First-principles data

| formula | symmetry | case | functional | remark | result | lab value |
|---|---|---|---|---|---|---|
| V4C3 | C2/m | - | GGA-PBEsol | - | volume 9.7 Å^3/atom | - |
| ScInGaN3 | P3m1 | - | PET-MAD-S 1.6 (machine-learned potential) | - | compression modulus 216 GPa | - |
| ZrWSi | Pnma | - | GGA-PBEsol | - | average DOS within approximately ±0.4 eV of the Fermi level 0.414 states/eV per atom; Hill-averaged shear modulus G_H 113.0 GPa; Hill-averaged Young's modulus 285.8 GPa; Hill-averaged Poisson ratio 0.265; isotropic aggregate V_P 5.899 km/s; polycrystalline shear wave velocity 3.337 km/s | - |
| Al3PAs2 | Imm2 | - | rSCAN | - | harmonic mean of the directional hole effective masses 0.296 mₑ | - |
| InGa3AsN3 | Pm | - | PET-OMAD-S (machine-learned potential) | - | volume 14.7 Å^3/atom | - |
| beta-gallium(II) sulfide | - | - | PET-MAD-S 1.6+D3(BJ) (machine-learned potential) | - | volume 21.3 Å^3/atom | volume = 21.57 Å³/atom (diffraction) |
| Pt3TeSSe4 | P3m1 | +2% biaxial strain in the (0001) plane, other dimensions held | MS0 | - | calculated band gap E_g 0.00 eV | - |
| InAl3N4 | P3m1 | - | GGA-PBEsol | - | calculated minimum direct band gap 1.406 eV | - |
| PbSi5C6 | Pmm2 | - | r2SCAN meta-GGA | - | ρ 5.098 g cm⁻³; average distance from each atom to its closest neighbor 1.911 angstrom; unit-cell parameter a 3.169 angstrom; unit-cell parameter b 9.587 angstrom; c lattice constant 4.500 angstrom; Pb-site bond length averaged over the 4 nearest neighbours 2.206 angstrom | - |
| CuAg2Al | I4/mmm | - | r2SCAN meta-GGA | without LO-TO splitting | ω_max(Γ) 250 cm^-1 | - |
| Ba2PtZn | Amm2 | - | r²SCAN+SOC | - | volume 32.8 Å^3/atom | - |
| Mg2SiGeAs4 | I-4 | - | PET-OMat-S (machine-learned potential) | - | formation energy from the elements -0.28 eV atom⁻¹ | - |